compound	space group	case	functional	remark	result	measured
Hf2TiNbN4	Cmmm	-	TPSS	doubtful: it includes the strain energy of another functional's geometry	energy relative to the P2/m order 4.608 meV/atom	-
WMoO6	P4mm	-	BLYP	doubtful: the gap is so narrow that the bands may be crossed or inverted	calculated smallest direct gap 0.040 eV	-
B3PSb2	P3m1	+2% biaxial strain in the (0001) plane, other dimensions held	DFT (LDA)	-	hole mass (harmonic mean over directions) 0.232 m_e	-
ScSb3Te6	-	two-dimensional crystal	BLYP	doubtful	ionization potential 4.8 eV	-
alpha-GeSe	Pnma	under biaxial strain of +1% in the (100) plane	rVV10	-	lowest optical phonon at the zone centre (negative if imaginary) 23.76 cm⁻¹	-
Ti4Mo2CN	P-3m1	-	DFT-r2SCAN	-	density of states within about 0.2 eV of the Fermi level 0.828 states/eV per atom	-
SiGe	Ama2	+3% shear strain between [001] and [010]	DFT (LDA)	-	lowest optical phonon at the zone centre (negative if imaginary) 70.85 cm⁻¹	-
Al4PAs3	Pmm2	-	MACE-MPA-0 (machine-learned potential)	-	shear modulus (Hill average) 37.54 GPa; Young's modulus (Hill average) 98.54 GPa; Poisson's ratio (Hill average) 0.313; Vickers hardness (empirical estimate) 5.668 GPa; longitudinal speed of sound in a polycrystal 6.429 km/s; transverse speed of sound in a polycrystal 3.357 km/s	-
Sn4GeSi7	Cm	+1% [010] uniaxial strain	DFT (LDA)	-	calculated band gap 0.0 eV	-
YCd4PO4	P4/mmm	under biaxial strain of +1.6% in the (001) plane	DFT-PBE	-	strain normal to the (001) plane -1.044 %	-
YIn2AlN4	I4/mmm	-	MACE-MPA-0 (machine-learned potential)	-	formation energy -0.5 eV per atom	-
WMoS2Se2	P-6m2	-	MACE-MPA-0+D3(BJ) (machine-learned potential)	-	volume 19 Å³ per atom	-
Hg2STe	P-4m2	under uniaxial strain of +1.5% in the [001] direction, other dimensions fixed	DFT-PBEsol	-	mean distance to the nearest neighbour 2.656 Å; shortest distance from Hg to its first shell of neighbours 2.608 Å; longest distance from Hg to its first shell of neighbours 2.799 Å	-
VMoCl6	P-31m	-1% biaxial strain in the (10-10) plane	rVV10	-	density of states within about 0.2 eV of the Fermi level 0.592 states/eV per atom; spin polarisation near the Fermi level 79.83 %; largest spin moment on one atom 1.417 μB; energy relative to the unstrained cell 0.893 meV/atom; mean in-plane stress, positive in tension -0.712 GPa	-
VMn2Al	P4_2/mmc	-	DFT-r2SCAN	doubtful	net magnetic moment 0.8 μB per atom	VMn2Al (Heusler): saturation moment per atom = 0.485 μB
PbTiO3	P4mm	under biaxial strain of +2.4% in the (001) plane	DFT-PBEsol	-	energy relative to the unstrained cell 7.789 meV/atom; mean in-plane stress, positive in tension 4.523 GPa	-
InSbSe3	-	two-dimensional crystal	AM05	doubtful	work function 5.4 eV	-
AgInPCl	P-6m2	external pressure of 4 GPa	rVV10	-	volume 25 Å³ per atom	-
ScCu2GaO4	P-3m1	-	MACE-MPA-0+D3(BJ) (machine-learned potential)	without LO-TO splitting	highest zone-center phonon frequency 701 cm⁻¹	-
cubic Na3PSe4	I-43m	-	PET-OMat-S (machine-learned potential)	-	formation energy -0.8 eV per atom	-
Ga5Al3N8	Cm	-	PBE0@PBE	-	calculated band gap 4.6 eV	-
NbMo3Se8	P-6m2	-	GFN1-xTB (tight binding)	doubtful: it relaxed to a cell whose proportions differ from the given one's by over 8%	volume 19 Å³ per atom	-
NaAgSe	P4/nmm	-	revPBE	-	lowest optical phonon at the zone centre (negative if imaginary) 62.14 cm⁻¹	-
IrRh	Pmmm	-	DFT-PBE	-	volume 14 Å³ per atom	-
Ba2RuTaO6	Fm-3m	+2% uniaxial strain along [001]	PET-OMat-S (machine-learned potential)	-	volume 14 Å³ per atom	-
CsK2	P6_3/mmc	under biaxial strain of -3% in the (0001) plane	DFT (LDA)	-	strain normal to the (0001) plane 2.109 %	-
SrTiO3	P4mm	at 3 GPa	GW (G0W0@PBE)	-	calculated band gap 3.4 eV	SrTiO3 (Pm-3m) at ambient pressure: band gap = 3.1 eV (powder, diffuse reflectance)
TaNbN2	P-6m2	ordered, space group P-6m2, 62% unlike pairs	DFT-PBEsol	-	density of states within about 0.4 eV of the Fermi level 0.093 states/eV per atom; energy relative to the P-6m2 order with 25% unlike pairs 0.382 meV/atom	-
Nb2Re2S3Se5	P3m1	-	WC	-	density of states within about 0.4 eV of the Fermi level 0.759 states/eV per atom	-
RuCo3Ge2Si2	Cm	-	DFT-PBEsol	-	formation energy -0.4 eV per atom	-
CoCuAl	P3m1	-	WC	-	density of states within about 0.2 eV of the Fermi level 0.867 states/eV per atom; mean Fermi velocity 2.603 10⁵ m/s; spin polarisation near the Fermi level -41.52 %; largest spin moment on one atom 0.880 μB	-
InGaTe2	I222	+1.6% biaxial strain in the (001) plane	PBE+rVV10L	-	energy relative to the unstrained cell 2.410 meV/atom; mean in-plane stress, positive in tension 0.813 GPa	-